How well do first-principles methods describe Cs2HfI6 (Fm-3m)?

Lattice constant a. Calculations give 11.9 Å with HSE06 hybrid DFT, 11.52 Å with DFT (PBEsol), 12 Å with DFT (PBE) and 11.8 Å with r2SCAN meta-GGA. Experiment gives 11.609 Å (crystal structure determination).

Volume. Calculations give 56.44 Å³/atom with RPBE, 47.06 Å³/atom with HSE06 hybrid DFT, 45.63 Å³/atom with HISS, 42.49 Å³/atom with DFT (PBEsol), 46.13 Å³/atom with PW91, 39.54 Å³/atom with DFT-LDA, 43.13 Å³/atom with r²SCAN+rVV10, 45.63 Å³/atom with r2SCAN meta-GGA, 44.4 Å³/atom with optB88-vdW, 42.25 Å³/atom with PET-OMAD-S (machine-learned potential), 47.9 Å³/atom with SevenNet-0 (machine-learned potential), 42.77 Å³/atom with PET-MAD-S 1.6+D3(BJ) (machine-learned potential), 48.1 Å³/atom with DFT (PBE) and 44.69 Å³/atom with PET-MAD-S 1.6 (machine-learned potential). In the lab it is 43.46 Å³/atom (diffraction).